{"formula": "palladium(II) selenide", "sg": "#84", "xc": "PBEsol", "cell volume per atom [Å³ per atom]": 20, "experiment": "PdSe (P42/mbc): volume = 19.50 Å³/atom (153 K, diffraction)"}
{"formula": "GeTa", "sg": "#216", "xc": "PET-OMAD-S (machine-learned potential)", "elastic stiffness constant C11 [GPa]": 113.8, "elastic stiffness constant C12 [GPa]": 94.11, "elastic stiffness constant C44 [GPa]": -0.72}
{"formula": "MgP2O6", "sg": "P42/mnm", "xc": "PBEsol", "m_e* [m_e]": 0.47}
{"formula": "niobium(V) oxide", "sg": "#25", "xc": "HSE06@PBE", "calculated E_g (direct) [eV]": 3.967, "experiment": "Nb2O5 (orthorhombic T-phase, Pbam): band gap = 3.42 eV (powder, UV-vis spectroscopy)"}
{"formula": "MoSe3TaTe", "sg": "#156", "case": "ε_[1-100] = -0.5%, uniaxial", "xc": "rev-vdW-DF2", "cell volume per atom [Å³ per atom]": 22}
{"formula": "Bi2SeTe2", "case": "freestanding sheet, biaxial strain ε_∥ = +2.4%", "xc": "PBE", "strain-induced change in total energy [meV per atom]": 7.584, "mean in-plane 2D stress (positive = tensile) [N/m]": 1.615}
{"formula": "Cl2I2MnNi", "sg": "#8", "case": "+2.4% axial strain along [001] at fixed cross-section", "xc": "LDA", "calculated bandgap energy [eV]": 0.0}
{"formula": "MoTe4Ti", "sg": "#187", "case": "ε_[1-100] = +2%, uniaxial", "xc": "rev-vdW-DF2", "a-axis lattice constant [Å]": 3.672, "cell length c [Å]": 13.71, "density [g/cm^3]": 6.877, "mean nearest-neighbour distance [Å]": 2.758, "d_min(Ti–first shell) [Å]": 2.770, "largest Ti–ligand distance in the first coordination shell [Å]": 2.772}
{"formula": "MoAl", "sg": "Cmmm", "case": "+1.5% uniaxial strain along [100]", "xc": "PET-OMat-S (machine-learned potential)", "lowest zone-centre optic mode frequency (negative when imaginary) [cm-1]": 81.93}
{"formula": "Pb3HgMgTe5", "sg": "R3m", "xc": "PBE", "a-axis lattice constant [Å]": 4.509, "cell length c [Å]": 55.20, "density [g/cm^3]": 7.609, "mean nearest-neighbour distance [Å]": 3.143, "d_min(Pb–first shell) [Å]": 3.236, "largest Pb–ligand distance in the first coordination shell [Å]": 3.302}
{"formula": "Pd3Sb2Sn2", "sg": "#8", "case": "in the unit cell of Ni3Sn2Sb2", "xc": "LAK", "DOS within ~0.2 eV of E_F [states/eV per atom]": 0.289}
{"formula": "GeSi5Sn2", "sg": "#160", "case": "under biaxial strain of +2% in the (100) plane", "xc": "PBE", "cell volume per atom [Å³ per atom]": 25}
{"formula": "Sc3InN4", "sg": "C2/c", "xc": "PBEsol0", "calculated bandgap energy [eV]": 2.8}
{"formula": "SSeZn2", "sg": "#115", "xc": "PBE+D3", "remark": "doubtful: it includes the strain energy of another functional's geometry", "heat of formation [eV/atom]": -0.8}
{"formula": "strontium selenide", "sg": "#225", "case": "in the unit cell of SrS", "xc": "PBE", "remark": "without LO-TO splitting", "ω_max(Γ) [cm-1]": 161, "experiment": "unstrained SrSe (Fm-3m): zone-centre TO phonon = 141 cm⁻¹"}
{"formula": "AlGa3N4", "sg": "#156", "case": "ε_[0001] = +1%, uniaxial", "xc": "PBE", "lowest zone-centre optic mode frequency (negative when imaginary) [cm-1]": 107.9, "mean high-frequency relative permittivity": 5.579, "n_avg (long-wavelength limit, mean over directions)": 2.362, "birefringence (n_e − n_o)": 0.047}
{"formula": "1T-TaS2", "sg": "P-3m1", "case": "at 8 GPa", "xc": "PBE+D3(BJ)", "calculated bandgap energy [eV]": 0.0}
{"formula": "F6LaY", "sg": "#10", "xc": "SCAN", "cell volume per atom [Å³ per atom]": 16}
{"formula": "TlGeI3", "sg": "Pm-3m", "xc": "WC", "remark": "doubtful: the gap is so narrow that the bands may be inverted", "reciprocal of the direction-averaged inverse hole effective mass [m_e]": 0.028}
{"formula": "Al5N6Y", "sg": "#164", "case": "at 4 GPa", "xc": "GW (G0W0@PBE)", "calculated E_g (direct) [eV]": 2.080}
{"formula": "Al3Co2Ni2", "sg": "#166", "xc": "PBEsol", "DOS within ~0.2 eV of E_F [states/eV per atom]": 1.033, "spin polarisation near the Fermi level [%]": -46.77, "maximum local spin moment [μB]": 1.357}
{"formula": "MgNi4O8Sr", "sg": "#119", "case": "ferromagnetic", "xc": "PBEsol", "heat of formation [eV/atom]": -1.4}
{"formula": "Mg2O5Sn3", "sg": "#119", "xc": "PBE+D3(BJ)", "calculated bandgap energy [eV]": 0.0}
{"formula": "GaIn3Se2Te2", "sg": "#156", "case": "ε_[1-100] = -3%, uniaxial", "xc": "PBE+D3(BJ)", "lowest zone-centre optic mode frequency (negative when imaginary) [cm-1]": 16.40}
{"formula": "Ge2HfN8Si3", "sg": "#5", "case": "under biaxial strain of -1% in the (001) plane", "xc": "rSCAN", "m_e* [m_e]": 0.46}
{"formula": "GeNi4Si3", "sg": "#6", "xc": "PBEsol", "a-axis lattice constant [Å]": 5.186, "unit-cell edge length b [Å]": 3.363, "cell length c [Å]": 5.589, "density [g/cm^3]": 6.673, "mean nearest-neighbour distance [Å]": 2.281, "lattice parameter β (conventional cell) [°]": 90.06}
{"formula": "LiNb2O5", "sg": "#63", "xc": "MACE-MPA-0 (machine-learned potential)", "cell volume per atom [Å³ per atom]": 13}
{"formula": "CuGeSb2S5", "sg": "P3m1", "case": "+1% biaxial strain in the (0001) plane, other dimensions held", "xc": "r2SCAN", "DOS within ~0.2 eV of E_F [states/eV per atom]": 0.471}
{"formula": "scandium tantalate", "sg": "#65", "xc": "r2SCAN", "remark": "doubtful", "m_e* [m_e]": 0.86}
{"formula": "TaTiCo6", "sg": "P-6m2", "xc": "PBE", "remark": "doubtful: it includes the strain energy of another functional's geometry", "heat of formation [eV/atom]": -0.2}
{"formula": "N2TiZr", "sg": "#123", "case": "+2.4% (001) biaxial strain, out-of-plane dimension fixed", "xc": "PBE", "DOS within ~0.2 eV of E_F [states/eV per atom]": 0.460, "Fermi-surface average of v_F [10⁵ m/s]": 6.749, "strain-induced change in total energy [meV per atom]": 22.28, "direction-averaged in-plane stress σ_ip (positive for tension) [GPa]": 12.97}
{"formula": "CoTiF6", "sg": "P4/mmm", "case": "P4/mmm order with 67% unlike pairs", "xc": "r2SCAN", "maximum local spin moment [μB]": 2.645}